Simulation summary

PET-OMAD-S (machine-learned potential) gives CsRb2ReO4 (I-4) (-3.6% uniaxial strain along [110]) a volume of 21.3 Å³/atom. Stillinger-Weber (force field) predicts that Cd6 S2 Se1 Te3 (Cm) (+2% biaxial (001) strain at constant perpendicular cell length) has an energy relative to the unstrained cell of 8.191 meV/atom and a mean in-plane stress, positive in tension of 2.138 GPa. r²SCAN+D3(BJ) predicts that Cl1 F3 Si1 (Cmc2_1) (P = 3 GPa) has a mean electron mass of 0.54 m_e. r²SCAN+D3(BJ) predicts that Se1 Te1 Zr1 (P2_1/m) has a volume of 28.7 Å³/atom. SevenNet-0 (machine-learned potential) predicts that C1 Co1 Mn1 Si2 Y2 (Cm) (uniaxially strained by -1% along [001]) has an energy relative to the unstrained cell of 0.634 meV/atom and a uniaxial stress, positive in tension of -1.273 GPa. PBEsol+DMFT predicts that Fe3Co3Pd2 (P4mm) has a largest lasting moment of a d shell in the paramagnet of 2.613 μB and a largest instantaneous moment of a d shell of 2.820 μB. vdW-DF2 gives BaSr3Au4Pb4 (C2/m) a volume of 33.5 Å³/atom. When Si2 Ta1 (P6222) is measured, the band gap is 0 eV (a metal, no gap). PBEsol gives Si2 Ta1 (Cmcm) a computed band gap of 0.00 eV. mBJ predicts that Ag2 Ge1 Se2 Te2 Zn1 (C2) has a mean electron mass of 0.13 m_e. r²SCAN+D3(BJ) predicts that cyclododecasulfur (S) (+2.4% biaxial (010) strain at constant perpendicular cell length) has an energy relative to the unstrained cell of 1.445 meV/atom and a mean in-plane stress, positive in tension of 0.506 GPa. When Ge1 Hg2 Te4 (I-4) is measured, the band gap is 0.4 eV (polycrystal, Goldsmid-Sharp estimate from the measured Seebeck maximum). HSE06 gives Ge1 Hg2 Te4 (I-42m) a computed smallest direct gap of 1.161 eV and a median energy of the optical transitions of 3.982 eV. PBEsol gives Ba1 Pt4 Y1 (F-43m) a computed band gap of 0.00 eV. GW (G₀W₀@PBEsol) gives NiAs-type TiTe (P63/mmc) (at 4.5 GPa) a computed band gap of 0.00 eV. SCAN gives Ga1 In2 N5 Sc2 (R3m) (P = 5 GPa) a computed smallest direct gap of 2.434 eV. HSE06+D3 gives ordered Hf0.25Zr0.75Se3 (Cm) (uniaxially strained by +1.5% along [010]) a volume of 24.3 Å³/atom. N12 gives Al1 Mg1 Nb1 Ru1 (F-43m) a shear modulus (Hill average) of 64.50 GPa, a Young's modulus (Hill average) of 170.1 GPa, an elastic constant C11 of 204.6 GPa, an elastic constant C12 of 131.6 GPa and an elastic constant C44 of 94.47 GPa. revTPSS gives palmierite-type Ba3Nb2O8 (-1% biaxial strain parallel to (0001)) (remark: doubtful) a hole mass (harmonic mean over directions) of 3.604 m_e. r2SCAN gives Al3 Co1 W2 (R-3m) (+3% biaxial strain parallel to (0001)) a volume of 14.2 Å³/atom. PBEsol gives Br3 Cl2 Ge1 I1 Rb2 (P1) a mean electron mass of 0.84 m_e. PBEsol gives In1 Pb1 Pt10 (Pmmm) a lowest optical phonon at the zone centre (negative if imaginary) of 38.20 cm⁻¹. HSE06+D3 gives As1 Cl3 (R-3) (P = 6 GPa) a computed smallest direct gap of 4.431 eV. In experiments on unstrained KAlO2 (Pbca), the volume is 14.35 Å³/atom (diffraction). PBEsol gives orthorhombic KAlO2 (-1.6% biaxial strain parallel to (001)) a volume of 14.0 Å³/atom. SG4 predicts that Ge1 Hf2 O8 Sn1 (Cmmm) (remark: without LO-TO splitting) has a top optical phonon of 781 cm-1. PBEsol gives Ag2CoI4 (P-42m) (spins 120° spiral) a computed band gap of 0.47 eV.